Ga3AlO6 (space group Cm, no. 8), +3% uniaxial strain along [001], other dimensions held / PBE / calculated lowest direct bandgap 2.652 eV [expt.: Al0.5Ga1.5O3 (alloy, monoclinic beta, C2/m): band gap 5.15 eV (film, XPS energy loss onset)]
AlBN2 (space group R3m, no. 160), +2% biaxial strain in the (0001) plane / SevenNet-l3i5 (machine-learned potential) (remark: without LO-TO splitting) / highest phonon wavenumber at q = 0 (without LO–TO splitting) 982 cm-1